[r2SCAN+D4] antifluorite Na2Se (Fm-3m): E_form = -1.25 eV per atom [experiment: formation enthalpy -342 kJ/mol (298 K, thermochemical tables)]
[revPBE] CeNaP2Se6 (#14): E_form = -0.73 eV per atom
[LAK] IrSi3 (iridium trisilicide) (#186): E_form = 0.17 eV per atom
[hybrid DFT (HSE06)] GdMnO3 (Pnma): E_form = -2.79 eV per atom
[vdW-DF3-opt2] B3Ba6S12Sb (#14): E_form = -1.52 eV per atom
[vdW-DF-cx] BaIn2La2S7 (#55): E_form = -1.65 eV per atom
[r2SCAN+U, corrected for spin-orbit coupling] BaCuO5Yb2 (#62): E_form = -2.86 eV per atom
[DFT (PBEsol)] sulvanite (Cu3S4V): E_form = -0.62 eV per atom
[vdW-DF2] IrSb3 (iridium triantimonide) (#204): E_form = -0.20 eV per atom [experiment: formation enthalpy -182 kJ/mol (powder, high-temperature direct synthesis calorimetry)]
[r2SCAN+rVV10] tetragonal zircon bismuth orthovanadate: E_form = -2.15 eV per atom
[DFT (r2SCAN)] CuRbSe3Zr (#63): E_form = -1.33 eV per atom
[r2SCAN0] chalcopyrite zinc silicon diphosphide (#122): E_form = -0.44 eV per atom [experiment: formation enthalpy -123.9 kJ/mol, or -0.321 eV/atom]
[r2SCAN0] zincblende cuprous bromide: E_form = -0.60 eV per atom [experiment: formation enthalpy -104.6 kJ/mol (sphalerite)]
[PBE+D3] La3CuGeSe7 (P63): E_form = -1.44 eV per atom
[hybrid DFT (HSE06)] PtZr (#63): E_form = -1.27 eV per atom [experiment: formation enthalpy -190 kJ/mol]
[RPBE] Li2O6TeW (#14): E_form = -1.75 eV per atom